Simulation summary

With r²SCAN, we obtain for CaPbHfNbO6 in #129 a volume of 13 Å³/atom. Calculations on NCl in F-43m with r2SCAN+rVV10 yield a volume of 17 Å³/atom. Calculations on Mo3Co3Cu in #160 (at 8 GPa) with r²SCAN (remark: doubtful) yield a volume of 13 Å³/atom. With PBEsol, we obtain for MoRuCo in #194 a volume of 13 Å³/atom. Calculations on Cu2ZnGeS4 in Ama2 with PBEsol yield a volume of 18 Å³/atom. With PBEsol, we obtain for Sr3Mg3SeTeS4 in C2 a volume of 24 Å³/atom. With LDA, we obtain for FeBr4 in #121 a volume of 27 Å³/atom. With SevenNet-0 (machine-learned potential), we obtain for Sr3Ga3Si2SbO14 in #150 a volume of 14 Å³/atom. When unstrained C18H18Cl2N2O2 (P-1) is measured, the volume is 10.47 Å³/atom (295 K, diffraction). With rVV10, we obtain for C18H18Cl2N2O2 in #2 (-1% biaxial strain in the (010) plane) a volume of 10 Å³/atom. With SevenNet-0 (machine-learned potential), we obtain for FeNi2B in Pnma a volume of 10 Å³/atom. In the lab, PdCu4 (P42/m) shows a volume of 12.44 Å³/atom (diffraction). Calculations on PdCu4 in #71 with r²SCAN yield a volume of 12 Å³/atom. Calculations on Ni3Ga in #139 with PBEsol yield a volume of 11 Å³/atom. Calculations on Ca6Sc2O in Fm-3m with vdW-DF3-opt1 yield a volume of 29 Å³/atom. In experiments on unstrained HgS (F-43m), the volume is 25.05 Å³/atom (diffraction). Calculations on metacinnabar (mercury(II) sulfide) (-3.6% uniaxial strain along [111]) with LDA yield a volume of 24 Å³/atom. With PBEsol, we obtain for ZrNiGe in #129 a volume of 15 Å³/atom. With r²SCAN, we obtain for MnTiF6 (manganese fluorotitanate) in #2 (-1% biaxial strain in the (010) plane) a volume of 13 Å³/atom.